DFT (r2SCAN) run on monoclinic Nb1 Te4 Ti2 (C2/m, no. 12), (001)-plane biaxial strain: +1.5% finished: density of states within about 0.2 eV of the Fermi level = 0.642 states/eV per atom, spin polarisation near the Fermi level = 30.48 %, largest spin moment on one atom = 0.704 μB
PBEsol+DMFT run on trigonal Hf1 Mn1 O9 Pb3 Ti1 (P3m1, no. 156) finished: largest lasting moment of a d shell in the paramagnet = 2.923 μB, largest instantaneous moment of a d shell = 3.125 μB
HSE12s run on monoclinic Ag1 Al1 Y1 (C2/m, no. 12) finished: volume = 21.8 Å³/atom
TPSS run on rhombohedral Bi1 Cl6 V1 (R-3, no. 148), uniaxial [0001] strain of +2% finished: calculated band gap = 0.00 eV
hybrid DFT (HSE06) run on cubic Al4 Cd1 Ir4 Mg3 Rh4 (P-43m, no. 215) (remark: doubtful) finished: density of states within about 0.4 eV of the Fermi level = 0.196 states/eV per atom
hybrid DFT (HSE06) run on Mg4LaGe3 (P4/mmm) finished: lowest optical phonon at the zone centre (negative if imaginary) = 73.56 cm⁻¹
HSE12s run on tetragonal Ga1 Sr3 (P4/mmm, no. 123) finished: calculated band gap = 0.00 eV
GAM run on tetragonal Ni4 Ti3 (I4/mmm, no. 139) finished: volume = 13.3 Å³/atom [experiment: Ni4 Ti3 (R-3): volume 13.23 Å³/atom (diffraction)]
HSE06+D3 run on orthorhombic carbon ditelluride (Pnma, no. 62) finished: lowest optical phonon at the zone centre (negative if imaginary) = 10.14 cm⁻¹
hybrid DFT (HSE06) run on rhombohedral Au1 Ca2 Cl1 O2 (R-3m, no. 166), (0001)-plane biaxial strain: -1% finished: calculated smallest direct gap = 4.018 eV, energy relative to the unstrained cell = 1.562 meV/atom, mean in-plane stress, positive in tension = -1.326 GPa
SevenNet-l3i5 (machine-learned potential) run on tetragonal Cr1 V6 W1 (P4/mmm, no. 123) finished: elastic constant C44 = 35.90 GPa, Poisson's ratio (Hill average) = 0.410, longitudinal speed of sound in a polycrystal = 5.532 km/s, transverse speed of sound in a polycrystal = 2.160 km/s, elastic Debye temperature = 306.2 K
DFT-PBEsol run on Hf7SiC2N2 (Pmm2) finished: formation energy = -0.81 eV/atom
non-SCC DFTB+LJ (tight binding) run on monoclinic C28H16N2 (C2/c, no. 15), under an applied pressure of 6 GPa finished: calculated band gap = 1.73 eV
DFT (r2SCAN) run on tetragonal Co2 Si2 U1 (P4/nmm, no. 129) (remark: doubtful: the cell isn't fully relaxed) finished: formation energy = -0.57 eV/atom
hybrid DFT (HSE06) run on Ti3VRh4 (I4/mmm) finished: magnetic moment = 0.30 μB/atom
DFT (r2SCAN) run on tetragonal Al7 Ca1 Ir2 (I4/mmm, no. 139) finished: density = 5.707 g/cm³, mean distance to the nearest neighbour = 2.606 Å, lattice constant a = 4.245 Å, lattice constant c = 19.81 Å, mean distance from the Al site to its first shell of neighbours = 2.803 Å